Fe$_3$CoPd$_2$ (C2/m) | r2SCAN meta-GGA | atomic volume 13.1 Å^3/atom
SrFeBi$_2$O$_6$ (R3) | r2SCAN meta-GGA | atomic volume 14.7 Å^3/atom
ordered In$_{0.5}$Al$_{0.5}$S$_{0.25}$Te$_{0.75}$ (P3m1), (0001)-plane biaxial strain: +2% | HSE06+D3 | atomic volume 32.5 Å^3/atom
As2S3 (P21/m) | r2SCAN+D3(BJ) | atomic volume 22.0 Å^3/atom [expt.: As2S3 (P21/c): volume = 23.38 Å³/atom (diffraction)]
Ca$_6$Mg$_2$CN (P4/mmm), at p = 0.5 GPa | r2SCAN meta-GGA | atomic volume 26.0 Å^3/atom
AgBC$_4$N$_4$ (silver tetracyanoborate) (P$\bar{4}$3m), at p = 1.5 GPa | PET-OMat-S (machine-learned potential) | atomic volume 18.5 Å^3/atom
LiO$_2$ (lithium superoxide) (Pnnm) | HSE06 hybrid DFT | atomic volume 8.5 Å^3/atom [expt.: volume = 9.61 Å³/atom (diffraction)]
TiNiAl$_6$ (C2) | r2SCAN meta-GGA | atomic volume 14.8 Å^3/atom
Rb$_3$MnO$_4$ (I$\bar{4}$2m), at p = 1 GPa | PET-OMat-S (machine-learned potential) | atomic volume 21.1 Å^3/atom
CeIr$_3$ (R$\bar{3}$m), under uniaxial strain of +0.8% in the [11$\bar{2}$0] direction | PET-OMat-S (machine-learned potential) | atomic volume 18.1 Å^3/atom [expt.: unstrained CeIr3 (R-3m): volume = 17.65 Å³/atom (diffraction)]
Rh7Si (Fm-3m) | N12 | atomic volume 13.5 Å^3/atom
Ir$_2$AgZn$_5$ (I4/mmm) | DFT (PBEsol) | atomic volume 13.8 Å^3/atom